First-principles data

Calculations on Cu4As(110) surface (I4/m) (film thickness 12.3 Å) with WC (remark: doubtful: it includes the strain energy of another functional's geometry) yield a surface formation energy of 1.52 J m-2.
With PBEsol, we obtain for N substituting for O (site 2 of 7) in Li2Ti6O13 (C2/m) (7.69% N) a calculated largest energy gap near the Fermi level of 2.146 eV and a calculated energy separation between the highest filled and lowest empty states of 0.018 eV. In experiments on undoped Li2Ti6O13 (C2/m), the band gap is 3.52 eV (powder).
Calculations on neutral V_S (4-fold site) in Sc3S4 (I4/mmm) (supercell of 35 atoms) with r2SCAN yield an average DOS within approximately ±0.4 eV of the Fermi level of 0.416 states/eV per atom.
Calculations on Nb_Zr in Ga9Zr2Y (P4/mmm) (1/4 substitution) with r2SCAN yield an average DOS within approximately ±0.4 eV of the Fermi level of 0.383 states/eV per atom.
With r2SCAN+rVV10, we obtain for N_O (site 4 of 4) in V5Ba2O9 (P4/mmm) (1/18 substitution) an average DOS within approximately ±0.4 eV of the Fermi level of 0.345 states/eV per atom.
With BEEF-vdW, we obtain for the (11-20) surface of HCoO2 (R-3m) (11.4 Å film) a calculated bandgap energy of 0.00 eV.
Calculations on neutral Cs_i in CuCsSe (Cmcm) (supercell of 36 atoms) with r2SCAN+D4 (remark: doubtful) yield a net spin magnetic moment per cell of 0.250 μ_B and a largest local spin magnetic moment μ_spin of 0.007 μ_B.
With LDA, we obtain for Cu_Co in NiCo (R-3m) (25% Cu-doped) an average DOS within approximately ±0.4 eV of the Fermi level of 1.284 states/eV per atom, a spin polarization P close to the Fermi level of -53.66 %, a net spin magnetic moment per cell of 6.93 μ_B and a largest local spin magnetic moment μ_spin of 1.570 μ_B.